| crystal | symmetry | case | method | remark | result | measured |
|---|---|---|---|---|---|---|
| orthorhombic Zr2CN | Fmmm | - | SevenNet-l3i5 (machine-learned potential) | - | ΔEf -1.35 eV atom⁻¹ | - |
| triclinic ordered Si0.5Ge0.5O2 | P1 | under 2 GPa | DFT-PBEsol | - | computed smallest direct gap 4.243 eV | - |
| In4Te2SeS | - | nanosheet, +1.5% uniaxial strain along the shortest lattice vector, other dimensions fixed | r²SCAN+rVV10 | doubtful | conduction band minimum below the vacuum level 4.31 eV | - |
| monoclinic ordered In0.25Al0.75P | Pm | under 1.5 GPa | GLLB-SC | - | electron effective mass m* 0.33 m0 | - |
| cubic NaCu2 | Fd-3m | using the NaPt2 cell parameters | PET-OMat-S (machine-learned potential) | - | bulk modulus B0 29 GPa | - |
| KYSn2O6 | Amm2 | - | GLLB-SC | - | directionally averaged hole effective mass (harmonic mean) 1.835 m0 | - |
| orthorhombic Fe3O5 | Amm2 | +3% shear, axes [010] and [100] | MACE-MPA-0 (machine-learned potential) | doubtful | energy difference ΔE with respect to the unstrained lattice 2.668 meV atom⁻¹; τ 2.365 GPa | - |
| cubic BaB6 | Pm-3m | - | DFT-PBEsol | - | ΔEf -0.43 eV atom⁻¹ | formation enthalpy -79.6 kcal/mol, or -0.493 eV/atom (298 K) |
| orthorhombic CoNiSi2 | Pmn21 | - | PET-OMat-S (machine-learned potential) | - | V/N 11.9 Å3/atom | - |
| tetragonal AuCu2AsTe4 | P-42m | - | DFT-PBE | - | theoretical density 6.558 g/cc; average nearest-neighbor distance 2.618 Å; lattice parameter along the a axis 6.140 Å; c 6.107 Å; Te-site bond length averaged over the 4 nearest neighbours 2.656 Å | - |
| orthorhombic RuNiGe2 | Pmn21 | under 15 GPa | DFT (r2SCAN) | - | lattice parameter along the a axis 3.059 Å; b-axis length 5.508 Å; c 6.227 Å; theoretical density 9.654 g/cc; average nearest-neighbor distance 2.355 Å; shortest Ni nearest-neighbour distance 2.365 Å | - |
| trigonal AgCu2Sb | P3m1 | -0.75% strain applied along the [11-20] axis | MACE-MPA-0 (machine-learned potential) | - | V/N 17.7 Å3/atom | - |
| ordered FeS0.5Se0.5 | - | nanosheet, +3% uniaxial strain along the shortest lattice vector, other dimensions fixed | PBE0 | - | computed band gap Eg 0.00 eV | - |
| hexagonal close-packed Cd | - | - | DFT (LDA) | without LO-TO splitting | ω_max(Γ) 127 cm-1 | - |
| tetragonal ordered Hf0.5Zr0.5O2 | P-4m2 | - | MS2 | - | V/N 11.1 Å3/atom | - |
| In4BSc3N8 | P3m1 | - | DFT (r2SCAN) | - | ΔEf -0.68 eV atom⁻¹ | - |
| monoclinic Ga3TeSe2 | Cm | -2.4% (001) biaxial strain | PBE+D3(BJ) | - | lattice parameter along the a axis 15.89 Å; b-axis length 3.795 Å; c 12.10 Å; theoretical density 5.410 g/cc; average nearest-neighbor distance 2.477 Å; shortest Ga nearest-neighbour distance 2.421 Å | - |
| MnNiGaSn | F-43m | - | MS2 | doubtful: it includes the strain energy of another functional's geometry | ΔEf 0.07 eV atom⁻¹ | - |
| monoclinic ordered MgS0.25Se0.75 | Cm | Cm ordering, 46% unlike pairs | MACE-MPA-0 (machine-learned potential) | - | ΔEf -1.30 eV atom⁻¹ | - |
| monoclinic CoPd2Ni3 | C2 | -3% strain applied along the [001] axis | EAM (force field) | - | V/N 12.4 Å3/atom | - |
| rhombohedral NaTlF4 | R-3m | - | HSE06@PBE | - | computed smallest direct gap 5.459 eV | - |
| trigonal Al2NP | P3m1 | -2% (0001) biaxial strain | DFT-PBEsol | - | energy difference ΔE with respect to the unstrained lattice 8.098 meV atom⁻¹; direction-averaged in-plane stress σip (positive for tension) -4.573 GPa | - |
| monoclinic Sr2PdZnSi6 | Cm | under 10 GPa | DFT-PBE | - | lattice parameter along the a axis 10.49 Å; b-axis length 4.253 Å; c 8.422 Å; theoretical density 4.965 g/cc; average nearest-neighbor distance 2.547 Å; shortest Si nearest-neighbour distance 2.390 Å | - |
| orthorhombic ordered In0.75Al0.25P | Amm2 | - | PBE+D3(BJ) | doubtful: it includes the strain energy of another functional's geometry | ΔEf -0.28 eV atom⁻¹ | - |
| orthorhombic In3AuP4 | Pmmm | - | PBE+D3(BJ) | - | DOS within ~0.2 eV of EF 0.363 states/eV per atom | - |
| tetragonal Si2CGe | P-4m2 | - | revPBE | - | V/N 15.4 Å3/atom | - |
| tetragonal BaAl2HfO6 | I-42m | - | SevenNet-0 (machine-learned potential) | - | lowest ω_opt(Γ) (< 0 if imaginary) -214.0 cm-1 | - |
| In2PCl | P-6m2 | at 6 GPa | DFT (LDA) | - | computed band gap Eg 0.00 eV | - |
| orthorhombic PbTiO3 | Amm2 | - | DFT-PBE | without LO-TO splitting | ω_max(Γ) 593 cm-1 | PbTiO3 (tetragonal, P4mm): highest zone-centre phonon 794 cm⁻¹ (single crystal, A1(LO3) mode, Raman) |
| trigonal GaAl2Sb2As | P3m1 | - | DFT-PBE | - | lowest ω_opt(Γ) (< 0 if imaginary) 44.97 cm-1 | - |
| zinc-blende ZnSe | F-43m | - | DFT (r2SCAN) | - | V/N 22.8 Å3/atom | volume 22.76 Å³/atom (diffraction) |
| hexagonal V5Si3 | - | - | DFT-PBE | doubtful | V/N 13.3 Å3/atom | V5Si3 (I4/mcm): volume 13.21 Å³/atom (diffraction) |